Calculated properties

Crystal	Space group	System	expt.	Functional	Remark	Result
wurtzite-stannite Cu2MnSiS4	-	-	-	SevenNet-l3i5 (machine-learned potential)	-	minimum optical phonon frequency ω_min at the Γ point (imaginary modes negative) 55.29 cm-1
HfZr2Se3Te3	P3m1	at 3 GPa	-	r2SCAN+D3(BJ)	-	ΔV/V_0 -7.721 %
MgCaO2	R-3m	-0.8% biaxial strain in the (0001) plane	-	r2SCANh	-	computed smallest valence-to-conduction band gap at the same k-point 6.155 eV
LiRbGeF6	P312	[0001]–[1-100] shear strain: +1.2%	-	DFT (r2SCAN)	without LO-TO splitting	ω_max(Γ) 612 cm-1
Sb4Te3	R-3m	under an applied pressure of 1.5 GPa	-	rVV10	without LO-TO splitting	ω_max(Γ) 165 cm-1
Rb2Na2MgZn3As4	Fmm2	-	-	DFT (r2SCAN)	without LO-TO splitting	ω_max(Γ) 304 cm-1
V2HfS4Se2	P-3m1	-	-	rVV10	-	electronic DOS in a window of about ±0.2 eV centered on the Fermi energy 0.408 states/eV per atom; spin polarization near the Fermi level 82.62 %; polycrystalline shear modulus in the Voigt-Reuss-Hill approximation 23.82 GPa; VRH-averaged elastic modulus E 59.74 GPa; elastic constant C11 118.6 GPa; elastic constant C12 34.58 GPa
Al5Cr	P6_322	-	-	hybrid DFT (HSE06)	-	electronic DOS in a window of about ±0.4 eV centered on the Fermi energy 0.185 states/eV per atom
MoTa4Ti	C2/m	ε = +1.5% along [100], all other strain components zero	-	DFT (r2SCAN)	without LO-TO splitting	ω_max(Γ) 238 cm-1
Al3InAsSb3	R3m	-	-	DFT (r2SCAN)	-	enthalpy of formation -0.3 eV/atom
wurtz-kesterite copper zinc silicon sulfide	-	uniaxial strain ∥ [100]: -2%	unstrained Cu2ZnSiS4 (wurtz-stannite, Pmn21): smallest direct gap = 3.32 eV (300 K)	DFT (PBEsol)	-	computed smallest valence-to-conduction band gap at the same k-point 1.730 eV
Ag2MgGeS4	I-42m	-	-	r2SCANh	-	cell volume per atom 22 A^3/atom
Cd2HgSSe2	P3m1	fixed HgZn2SSe2 cell	-	hybrid DFT (HSE06)	-	computed VBM–CBM gap 1.1 eV
Cd2Ag4Si2SeS7	Pm	-	-	hybrid DFT (HSE06)	-	D_calc 4.603 g/cm^3; average nearest-neighbor distance 2.295 Å; lattice parameter a 6.652 Å; lattice parameter b 7.716 Å; length of lattice vector c 7.140 Å; β angle of the conventional unit cell 90.59 °
In2NP	P3m1	-0.75% biaxial strain parallel to (0001)	-	DFT (PBEsol)	-	minimum optical phonon frequency ω_min at the Γ point (imaginary modes negative) 38.72 cm-1
VTi2B6	P6/mmm	-	-	DFT (r2SCAN)	-	cell volume per atom 8 A^3/atom
AuNi2Zn	I-4m2	-	-	DFT (r2SCAN)	-	ρ(300 K) 8 μΩ-cm
NaCa2TaO5	Immm	-	-	DFT (r2SCAN)	-	D_calc 4.792 g/cm^3; average nearest-neighbor distance 2.142 Å; lattice parameter a 3.918 Å; lattice parameter b 5.833 Å; length of lattice vector c 11.04 Å; average distance from the Na site to its 10 nearest neighbors 2.917 Å
SrAlN	P4/nmm	-	-	MACE-MPA-0 (machine-learned potential)	-	minimum optical phonon frequency ω_min at the Γ point (imaginary modes negative) 98.85 cm-1
PdNiCo4Fe6	C2/m	-	-	SCAN+rVV10	doubtful: it includes the strain energy of another functional's geometry	energy of mixing ΔE_mix (reference states: Fe3Co2Ni and Fe3Co2Pd, both in space group Cmmm) 13.00 meV atom⁻¹
VAgLiKTe4	I-4	-	-	r2SCANh	-	cell volume per atom 33 A^3/atom
Cd3STe2	Imm2	-	-	DFT (r2SCAN)	-	lattice parameter a 4.481 Å; lattice parameter b 13.46 Å; length of lattice vector c 6.293 Å; D_calc 5.465 g/cm^3; average nearest-neighbor distance 2.648 Å
K2NiF4-type strontium orthotitanate	-	[110]–[001] shear strain: +3.6%	unstrained Sr2TiO4 (I4/mmm): band gap = 3.5 eV (powder, UV-Vis against BaSO4)	hybrid DFT (HSE06)	-	computed VBM–CBM gap 3.5 eV
InAu2CaS4	I-42m	-	-	PET-MAD-S 1.6 (machine-learned potential)	-	minimum optical phonon frequency ω_min at the Γ point (imaginary modes negative) -50.13 cm-1
LiNi	Pm-3m	-	-	DFT-LDA	-	electronic DOS in a window of about ±0.2 eV centered on the Fermi energy 0.728 states/eV per atom; mean carrier speed at the Fermi energy 4.271 10⁵ m/s
PdCoMn4Ta6	I4/mmm	-	-	PET-OMat-S (machine-learned potential)	-	minimum optical phonon frequency ω_min at the Γ point (imaginary modes negative) 64.81 cm-1
Ga2InP3	P3m1	-0.8% biaxial strain parallel to (0001)	-	hybrid DFT (HSE06)	-	computed VBM–CBM gap 1.9 eV
Pt4La4SbAs3	Imm2	-	-	r2SCAN+SOC	-	electronic DOS in a window of about ±0.4 eV centered on the Fermi energy 0.329 states/eV per atom
VWC	P-3m1	-	-	DFT (PBEsol)	-	bulk modulus B_0 277 GPa
WV2	C2/m	-	-	DFT (r2SCAN)	-	bulk modulus B_0 232 GPa
hexagonal Pd2Ge	P-62m	-	-	DFT (PBEsol)	-	cell volume per atom 15 A^3/atom
In2Zn2Lu3Y	I4mm	-	-	DFT (r2SCAN)	-	enthalpy of formation -0.5 eV/atom